In experiments on CuO (C2/c), the work function is 5.34 eV (photoelectric threshold of semiconductor, surface possibly not fully clean). GGA-PBEsol gives the (101) CuO surface [P42/mmc, tetragonal] (7.6 Å thick) an electron work function of 5.40 eV.

GGA-PBEsol predicts that CdS2Se2Zn3 [P3m1, trigonal] has a bulk modulus of 65 GPa.

GGA-PBEsol gives a slab model of the (001) surface of CaCl2 (around 10 angstroms thick, outermost calcium swapped out for magnesium) a mean distance to the closest neighbouring atom of 2.483 angstrom, a distance between the outermost atomic planes of 8.144 angstrom and a nearest-neighbour distance from a substitution site to the rest of the slab of 2.356 angstrom.

rSCAN gives the (11-20) AlGaSb2 surface [R3m, rhombohedral] (11.0 Å thick) a conduction band minimum below the vacuum level of 4.15 eV.

GGA-PBE gives Cd3Mn2O6Zn [Cm, monoclinic] an average distance from Zn to its 4 nearest neighbors of 2.047 angstrom and an average distance from Mn to its 4 nearest neighbors of 2.044 angstrom.

PBE+D3 predicts that the (100) O4SiSn surface [Pmn21, orthorhombic] (8.9 Å thick) has a theoretical minimum vertical band gap of 0.583 eV.

r²SCAN gives the neutral point defect Va_Te in PdSeTe [P3m1, trigonal] (vs. pure elements, 27 atoms/cell) (remark: doubtful: it includes the strain energy of another functional's geometry) a formation enthalpy of 1.35 eV.

DFT-LDA gives GeN2OSi [P21, monoclinic] (remark: doubtful: it includes the strain energy of another functional's geometry) a formation energy from the elements of -1.44 eV atom⁻¹.

As measured, NiTi (P21/m) has a volume of 13.73 Å³/atom (diffraction). PET-OMat-S (machine-learned potential) predicts that monoclinic NiTi has a volume of 13.7 Å³ per atom.

BLYP gives the (11-20) h-O3W surface [P6/mmm, hexagonal] (4.9 Å thick) a specific surface energy of 1.69 J/m^2.

GGA-PBEsol predicts that the point defect Ti_Nb in C2HfNb [R-3m, rhombohedral] (on 1 of 7 sublattice sites) has a mean density of states in a window of roughly ±0.4 eV centred on E_F of 0.288 states/eV per atom.

DFT-LDA predicts that a two-dimensional crystal of Sb2SeTe2 [R3m, rhombohedral] (1L) has an energy of cleavage of 0.35 J/m^2.

GGA-PBEsol gives the point defect C_N in MoN [P63/mmc, hexagonal] (on 1 of 16 sublattice sites) a substitution energy of 0.55 eV.

HSE06@PBE predicts that the (010) CdMgO4Zn2 surface [Cm, monoclinic] (5.1 Å thick) has a theoretical band gap of 3.03 eV.

GGA-PBE predicts that a slab model of the (10-10) surface of Ti (around 13 angstroms thick, outermost titanium swapped out for aluminum) has an electron work function of 4.59 eV.

PBE+D4 predicts that the (100) surface of MgZn2SeTe2 [Imm2] (6.4 Å film) has an ionization potential (IP) of 5.16 eV.

Experiment gives O2Si (P6222) a volume of 13.23 Å³/atom (diffraction). SevenNet-l3i5+D3(BJ) (machine-learned potential) gives high quartz (O2Si) a volume of 13.8 Å³ per atom.

GGA-PBE gives the (010) C2GeSi5 surface [Cm, monoclinic] (7.1 Å thick) (remark: doubtful) a mean density of states in a window of roughly ±0.2 eV centred on E_F of 0.176 states/eV per atom.

DFT-LDA predicts that the point defect As_Ge (next to 1 Ge, 1 Si and 2 Sn) in CGe3Si6Sn2 [P1, triclinic] (on 1 of 12 sublattice sites) (remark: doubtful: it includes the strain energy of another functional's geometry) has a substitution energy of -0.13 eV.

DFT-LDA predicts that AlIn2O6Sc [Cm, monoclinic] has a formation energy from the elements of -2.63 eV atom⁻¹.

Measurements on bulk Sn (α (gray tin)) find a band gap of 0.0 eV. GGA-PBEsol gives the (10-10) surface of hexagonal diamond Sn [P63/mmc] (8.0 Å film, hydrogen-capped) a theoretical band gap of 0.61 eV.

In the lab, Pd (fcc, Fm-3m) shows a mean surface energy of 2.1 J/m². GGA-PBE predicts that the (001) surface of Pd [Fm-3m] (5.8 Å film) has a specific surface energy of 1.53 J/m^2.

r²SCAN predicts that the neutral point defect Va_Ge in zinc-blende GeSi (cell size N_atoms = 32) (remark: doubtful) has a net μ_spin per cell of 2 μ_B.

GGA-PBEsol gives the (100) Al4Ni3Pt surface [Cmmm, orthorhombic] (14.6 Å thick) a specific surface energy of 2.34 J/m^2.